{"formula": "InP", "case": "+0.75% (111) biaxial strain", "xc": "GFN1-xTB (tight binding)", "atomic volume [Å3/atom]": 26.9, "expt.": "unstrained InP (F-43m): volume = 25.27 Å³/atom (diffraction)"}